Co5Al4 (I4/mmm, no. 139) by PET-OMat-S (machine-learned potential) => lowest Γ-point phonon frequency excluding acoustic modes (imaginary reported as negative) 135.8 1/cm
Sr2ScNbO6 (I4/m, no. 87) by DFT (LDA) => theoretical band-gap energy 2.94 eV
GeSiC3 (Imm2, no. 44) by DFT-PBEsol => atomic volume 9.9 Å3/atom
BaSrPCl (R3m) by DFT-r2SCAN => CBM effective mass 0.49 m0
Ti4AgAl5 (P4/mmm) by DFT-r2SCAN => a-axis length 2.837 Å, cell length c 19.98 Å, calculated density 4.484 g cm⁻³, average distance from each atom to its closest neighbor 2.818 Å, minimum distance from Ag to its nearest neighbors 2.835 Å, longest center-to-vertex distance in the Ag coordination polyhedron 2.837 Å
LaYO3 (R3) by DFT-r2SCAN => atomic volume 15.9 Å3/atom
beta-Mn2V2O7 (C2/m, no. 12), -2.4% (001) biaxial strain by MN15 => largest single-site spin moment (m_max) 4.551 Bohr magnetons, strain energy 5.160 meV per atom, mean in-plane normal stress in the tension-positive convention -2.303 GPa; vs expt.: unstrained Mn2V2O7 (alpha, triclinic, P-1): ordered moment = 5.19 μB (single crystal, for Mn, 4 K, single-crystal neutron diffraction refinement)
Zr6In2N (P4/mmm), on the lattice of Ti6In2N by DFT-r2SCAN => average distance from each atom to its closest neighbor 2.478 Å, average first-shell bond length around the Zr site 2.763 Å
In2AlB2N5 (R3m, no. 160) by DFT-PBEsol => atomic volume 10.4 Å3/atom
AgSbSn (R-3m, no. 166) by PET-OMat-S (machine-learned potential) (remark: doubtful: it relaxed to a cell whose proportions differ from the given one's by over 8%) => compression modulus 54 GPa
BaCdZn2 (R3m, no. 160) by DFT-r2SCAN => atomic volume 26.9 Å3/atom
GdZnSi (P-6m2, no. 187) by HISS => total magnetic moment per atom 2.43 μB per atom
Zn2InSb2 (I4/mmm, no. 139), +2.4% equibiaxial strain in (110), other strain components zero by r²SCAN+SOC => DOS within ~0.2 eV of E_F 0.301 states/eV per atom, strain energy 5.039 meV per atom, mean in-plane normal stress in the tension-positive convention 1.295 GPa
AgSbSe (Pnma), +1.6% uniaxial strain along [001] by B3LYP (remark: doubtful: the run may have ended in a false, metastable or unconverged electronic or spin state) => theoretical band-gap energy 0.26 eV
Nb3Cu (P4/nmm, no. 129) by HSE12 => DOS within ~0.2 eV of E_F 0.617 states/eV per atom
orthorhombic perovskite ScVO3 by DFT-HSE06 => theoretical band-gap energy 2.42 eV
Ca2In (Cmcm, no. 63), at 1.5 GPa by DFT-r2SCAN (remark: doubtful) => DOS within ~0.2 eV of E_F 0.653 states/eV per atom
Ba3Sr3Pb2SbGe3 (C2, no. 5), +2% (010) biaxial strain by MS-B86bl => DOS within ~0.4 eV of E_F 0.530 states/eV per atom
SbAl3N2P2 (P3m1, no. 156) by MACE-MPA-0 (machine-learned potential) => atomic volume 16.2 Å3/atom
SrMnIrAs2 (F222, no. 22) by DFT-PBEsol => total magnetic moment per atom 0.00 μB per atom
Pb2TiO4 (I4/mmm, no. 139), at 9 GPa by DFT-r2SCAN => atomic volume 13.3 Å3/atom
PtNi (R-3m, no. 166), ferromagnetic by BEEF-vdW => DOS within ~0.4 eV of E_F 1.338 states/eV per atom, spin polarisation near the Fermi level -52.48 %, largest single-site spin moment (m_max) 0.754 Bohr magnetons; vs expt.: Ni0.5Pt0.5 (alloy, Fm-3m): ordered moment = 0.28 μB (for Ni, magnetic diffuse neutron scattering)
Cd5Hg3Se6Te2 (R3m) by CAM-B3LYP => theoretical E_g (direct) 2.346 eV
Mn3Co4Al (Cmmm, no. 65), ordered Cmmm structure with 33% unlike-atom pairs by DFT-PBEsol => atomic volume 11.1 Å3/atom